Ca6SnO8 (Fm-3m) | PET-OMat-S+D3(BJ) (machine-learned potential) | shear modulus (Hill average) 67.54 GPa | Young's modulus (Hill average) 167.0 GPa | elastic constant C11 200.7 GPa | elastic constant C12 57.89 GPa | elastic constant C44 65.07 GPa | Poisson's ratio (Hill average) 0.236
MgNi2Al (P4/mmm) | DFT-HSE06 | bulk modulus 121 GPa
LaCo2BGe (I4mm) | rev-vdW-DF2 | theoretical band gap 0.00 eV
trigonal BaSrZn<sub>2</sub>SiAl (No. 156) | PET-MAD-S 1.6 (machine-learned potential) | elastic constant C44 28.95 GPa | Poisson's ratio (Hill average) 0.264 | longitudinal speed of sound in a polycrystal 4.174 km/s | transverse speed of sound in a polycrystal 2.362 km/s | elastic Debye temperature 262.3 K
cubic TiRhCuAl (No. 216) | BEEF-vdW | density of states within about 0.2 eV of the Fermi level 0.857 states/eV per atom | mean Fermi velocity 2.673 10⁵ m/s | shear modulus (Hill average) 50.83 GPa | Young's modulus (Hill average) 137.5 GPa | elastic constant C11 187.1 GPa | elastic constant C12 140.1 GPa
rhombohedral LaAlB<sub>2</sub>O<sub>6</sub> (No. 148) | DFT-PBEsol | formation energy -2.96 eV/atom
rhombohedral BaSc<sub>2</sub>HfO<sub>6</sub> (No. 146) | DFT-PBEsol | bulk modulus 147 GPa
orthorhombic BeSiN<sub>2</sub>, -0.8% equibiaxial strain in (001) | DFT-PBEsol | volume 8.2 Å³/atom; vs experiment: unstrained BeSiN2 (Pna21): volume 8.36 Å³/atom (diffraction)
orthorhombic ordered Sr<sub>0.5</sub>Ca<sub>0.5</sub>AgZnSi<sub>2</sub> (No. 21) | DFT-r2SCAN | density 5.125 g/cm³ | mean distance to the nearest neighbour 2.610 Å | lattice constant a 6.025 Å | lattice constant b 10.50 Å | lattice constant c 6.006 Å | mean distance from the Zn site to its 4 nearest neighbours 2.576 Å
BaO2 (Cmcm), -3.6% uniaxial strain along [010], other dimensions held | DFT-HSE06 | theoretical band gap 4.31 eV
NaHF (C2/m) | DFT-HSE06 | theoretical band gap 8.36 eV
Na3Ba3P2Sb (P-62m) | DFT-PBEsol | hole mass (harmonic mean over directions) 0.294 m_e | shear modulus (Hill average) 23.39 GPa | Young's modulus (Hill average) 57.00 GPa | elastic constant C11 57.90 GPa | elastic constant C12 16.86 GPa
cubic ordered Mg<sub>0.25</sub>Zn<sub>0.75</sub>O (No. 215), under 2 GPa | PET-MAD-S 1.6+D3(BJ) (machine-learned potential) | volume 11.5 Å³/atom
MgLaAgP2 (P3m1), on the lattice of MgLaAuP2 | PET-OMAD-S (machine-learned potential) (remark: without LO-TO splitting) | highest zone-center phonon frequency 312 cm-1
tetragonal NbPd<sub>2</sub>Al (No. 123) | HISS+SOC | theoretical band gap 0.00 eV
Sr2Ir (Fm-3m) | DFT (LDA) | density of states within about 0.2 eV of the Fermi level 0.855 states/eV per atom | mean Fermi velocity 3.700 10⁵ m/s | shear modulus (Hill average) 18.99 GPa | Young's modulus (Hill average) 50.30 GPa | elastic constant C11 100.3 GPa | elastic constant C12 21.50 GPa
cubic LaAl (No. 221), in the YAl lattice | vdW-DF-C09 | theoretical band gap 0.00 eV; vs experiment: unstrained LaAl (Cmcm): band gap 0 eV (a metal, no gap)
rhombohedral CdSn<sub>2</sub>As<sub>2</sub> (No. 166), +3% shear deformation between [11-20] and [1-100] | TM | density of states within about 0.2 eV of the Fermi level 0.290 states/eV per atom
rhombohedral ordered Cd<sub>0.2</sub>Hg<sub>0.8</sub>Se<sub>0.2</sub>Te<sub>0.8</sub> (No. 160), +1.5% equibiaxial strain in (11-20) | DFT-r2SCAN | lowest optical phonon at the zone centre (negative if imaginary) 16.64 cm⁻¹
tetragonal MgB<sub>2</sub>GeN<sub>4</sub> (No. 121), under 16 GPa | PBEsol+D3(BJ)-ATM | volume 7.9 Å³/atom
monoclinic ordered In<sub>0.5</sub>Al<sub>0.25</sub>Ga<sub>0.25</sub>S<sub>0.5</sub>Te<sub>0.25</sub>Se<sub>0.25</sub> (No. 6) | DFT-PBEsol | static dielectric constant 17.3
monoclinic Zn3SSeTe (Cm), +3.38% [001]/[010] shear strain | DFT-PBEsol | lowest optical phonon at the zone centre (negative if imaginary) 59.46 cm⁻¹
trigonal RhCu<sub>2</sub>Al<sub>2</sub> (No. 156) | AM05 | theoretical band gap 0.00 eV
hexagonal CsBaCO<sub>3</sub>F (No. 187) | r²SCAN+D4 (remark: without LO-TO splitting) | highest zone-center phonon frequency 1419 cm-1